First-principles data

PET-OMat-S (machine-learned potential) gives Mn3Sn [P63/mmc] (+1.6% biaxial strain in (0001), no Poisson relaxation) a ΔE vs. the undeformed cell of 6.666 meV atom⁻¹ and an average in-plane stress (tensile positive) of 4.665 GPa.

GGA-PBE gives Ti4CN [P2/c] a lattice parameter a of 5.351 angstrom, a unit-cell edge length b of 5.940 angstrom, a c lattice constant of 5.348 angstrom, a ρ_calc of 4.604 g cm⁻³, a mean NN distance of 2.077 angstrom and a conventional unit cell angle β of 112.7 deg.

BLYP predicts that Zr2GeSiS2 [P-4m2] (biaxially strained by +0.8% in the (001) plane) has a cell volume per atom of 18.7 Å³ per atom.

revTPSS predicts that CdBi2 [P6/mmm] has a cell volume per atom of 29.0 Å³ per atom.

revPBE gives ScGa2AlN4 [Pm] (uniaxial strain ε = +2% along [010]) an electron effective mass m* of 0.26 mₑ.

GGA-PBEsol gives β-dichromium nitride [P-31m] (biaxially strained by +0.75% in the (0001) plane) a strain along the (0001) plane normal of -0.818 %.

LDA predicts that a nanosheet of NbPt2Se3S3 (remark: doubtful) has an electron work function of 5.63 eV.

As measured, SnSb (Fm-3m) has a volume of 28.79 Å³/atom (diffraction). r²SCAN gives rock-salt SnSb [Fm-3m] a cell volume per atom of 28.9 Å³ per atom.

GGA-PBEsol gives silver arsenide [Pmm2] a lowest optical phonon frequency at Γ (imaginary shown as negative) of 57.62 cm⁻¹.

GGA-PBEsol gives Ag2TaNbO6 [R-3] an elastic tensor component C13 of 156.2 GPa, an elastic tensor component C33 of 267.2 GPa, an elastic tensor component C44 of 71.98 GPa, a Hill-averaged Poisson ratio of 0.343, a polycrystalline longitudinal sound velocity of 5.922 km/s and a polycrystalline shear wave velocity of 2.896 km/s.

vdW-DF-cx gives Pt4SSe4Te3 [Cm] (biaxially strained by +1.2% in the (001) plane) a density of states N(E) averaged over approximately EF ± 0.4 eV of 0.295 states/eV per atom.

Measurements on unstrained SiC (R3m) find a volume of 10.35 Å³/atom (diffraction). EDIP (force field) predicts that silicon carbide [P3m1] (biaxially strained by +1.5% in the (0001) plane) has a cell volume per atom of 10.6 Å³ per atom.

SevenNet-0 (machine-learned potential) gives TaV2MoSe6 [R3] a cell volume per atom of 20.4 Å³ per atom.

GGA-PBE predicts that Au4Zn [R-3m] (-2.4% biaxial strain in the (0001) plane) has an average in-plane stress (tensile positive) of -5.469 GPa.

vdW-DF2 gives AuScO2 [P4/mmm] (remark: doubtful: it includes the strain energy of another functional's geometry) a ΔHf of -1.73 eV per atom.

GGA-PBE gives LiInO2 [P-6m2] (remark: without LO-TO splitting) a highest Γ-point phonon frequency of 602 cm⁻¹.

GGA-PBE predicts that LuScMn2O6 [P-3m1] (remark: doubtful: it includes the strain energy of another functional's geometry) has a ΔHf of -2.53 eV per atom.

GGA-PBEsol predicts that Li6CaCl8 [Fm-3m] has a ρ_calc of 2.180 g cm⁻³, a mean NN distance of 2.595 angstrom, a lattice parameter a of 10.36 angstrom and a ⟨dNN⟩ (Ca site, 6-fold coordination) of 2.645 angstrom.

GGA-PBE gives Co5CuSn2 [Pmm2] a density of states N(E) averaged over approximately EF ± 0.2 eV of 1.442 states/eV per atom, a spin polarisation in the vicinity of the Fermi level of -64.77 % and a maximum site-projected spin moment of 1.142 Bohr magnetons.

HSE06@PBE predicts that Mg2ZnO3 [P-3m1] has a calculated min. direct gap of 5.389 eV.

HSE predicts that a sheet of GeSnSe4 (remark: doubtful: the step to a band edge, which was taken from another method's bands, may not hold here) has an electron affinity χ of 5.30 eV.

LAK gives B4AsSb3 [Cm] (under 0.5 GPa pressure) a calculated min. direct gap of 1.589 eV.

AM05 predicts that Cu2FeSe3 [P-6m2] (remark: not the ground state) has a net magnetic moment μ of 0.54 μ_B/atom.

GGA-PBEsol predicts that 4H-Ag [P63/mmc] (+1.5% uniaxial strain along [1-100], other dimensions held) has a lowest optical phonon frequency at Γ (imaginary shown as negative) of 50.92 cm⁻¹.

r²SCAN predicts that Hf4Ni7Ge6 [Im-3m] (biaxially strained by +4.5% in the (001) plane) has a cell volume per atom of 14.8 Å³ per atom.

Experiment gives PbI2 (R-3m) a volume of 41.84 Å³/atom (diffraction). GGA-PBE gives lead(II) iodide [P42/mnm] a cell volume per atom of 48.0 Å³ per atom.

PET-MAD-S 1.6 (machine-learned potential) gives Ca3AsF3 [Pm-3m] a ΔHf of -2.82 eV per atom.

PET-OMat-S (machine-learned potential) predicts that Hg2Sn [Fm-3m] has a cell volume per atom of 30.0 Å³ per atom.

GGA-PBE predicts that LuTiO2S [P4/mmm] has a density of states N(E) averaged over approximately EF ± 0.2 eV of 0.328 states/eV per atom.

r²SCAN predicts that Cu3Sb2P4 [P-43m] has a ΔHf of 0.40 eV per atom.

GGA-PBE gives titanium monosilicide [Cmmm] (biaxially strained by -1% in the (001) plane) (remark: without LO-TO splitting) a highest Γ-point phonon frequency of 353 cm⁻¹.

r²SCAN predicts that MgZn6O7 [C2/m] (remark: doubtful: it includes the strain energy of another functional's geometry) has a ΔHf of -1.77 eV per atom.